Simulation summary

anti-rutile Ti2N (under biaxial strain of +2.4% in the (100) plane) was studied in r²SCAN, where its volume per atom equals 12.6 Å³/atom. Experiment gives unstrained Ti2N (P42/mnm) a volume of 12.37 Å³/atom (diffraction).